First-principles data

## MnSr$_{3}$N$_{3}$ in #63, neutral vacant Sr site (Va$_\text{Sr}$) (site 2 of 2), 28 atoms per supercell
r2SCAN results
average outward displacement of the defect's nearest neighbors: 0.194 Å
maximum change in position of a host atom: 0.274 Å

## Sn$_{2}$BaTe$_{3}$ in #2, (010) face, film thickness 20.9 Å
SG4 results
ionization potential (IP): 5.03 eV

## Ni$_{2}$NpSi$_{2}$ in #139, Al replacing Si (Al$_\text{Si}$), 1 of 16 replaced
r2SCAN results
DOS within ~0.4 eV of E$_{F}$: 0.934 states/eV per atom
spin polarization around the Fermi energy: -5.77 %
net magnetic moment of the simulation cell (spin only): 1.078 Bohr magnetons
highest spin magnetic moment among all atomic sites: 3.621 Bohr magnetons

## TiLaO$_{3}$ in #12, (001) face, film thickness 11.7 Å
PBEsol results
EA: 2.52 eV

## Ru$_{3}$GeSi$_{2}$ in #123
HSE06 results
remark: doubtful: it includes the strain energy of another functional's geometry
formation energy per atom: -0.68 eV atom⁻¹

## Pb$_{2}$IrLiO$_{6}$ in #146, In replacing Pb (In$_\text{Pb}$) (site 2 of 2), 1 of 8 replaced
r2SCAN+SOC results
ΔE$_{sub}$: -1.60 eV

## YCaS$_{2}$ in #194
HSE06 results
DOS within ~0.4 eV of E$_{F}$: 0.299 states/eV per atom

## AlZnLa in #62
r2SCAN+SOC results
remark: doubtful: it includes the strain energy of another functional's geometry
formation energy per atom: -0.49 eV atom⁻¹

## NiCu$_{3}$AuZr in #160
HLE17 results
remark: doubtful: the average over energy may be far from the value at the Fermi level itself, and can even change the other way
DOS within ~0.4 eV of E$_{F}$: 0.420 states/eV per atom

## BiLaO$_{2}$Se in #11, (010) face, film thickness 8.1 Å
mTASK results
calculated bandgap: 3.43 eV

## W$_{4}$Ti in #87, (110) face, film thickness 14.9 Å
HSE06 results
calculated bandgap: 0.00 eV

## ZnCuSrGe$_{2}$ in #129, (100) face, film thickness 4.3 Å
LDA results
remark: doubtful
work function: 3.65 eV

## WCrN$_{2}$ in #160
HISS results
remark: not the ground state
net spin moment: 0.87 μB per atom

## Sr3Ca4 in I4/mmm, (101) surface, 9.0 Å film
r2SCAN+rVV10 results
DOS within ~0.2 eV of E$_{F}$: 1.363 states/eV per atom

## Zn$_{2}$Hg$_{2}$CdSe$_{5}$ in #44, (010) face, film thickness 8.3 Å
HSE06 results
ionization potential (IP): 5.93 eV

## chalcopyrite SnCdAs$_{2}$, Cu replacing Cd (Cu$_\text{Cd}$), 1 of 8 replaced
HSE06 results
calculated max. energy gap near E$_{F}$: 0.220 eV
calculated energy of the lowest unoccupied state relative to the highest occupied state: 0.000 eV
experimental value: undoped SnCdAs2 (I-42d): band gap 0.26 eV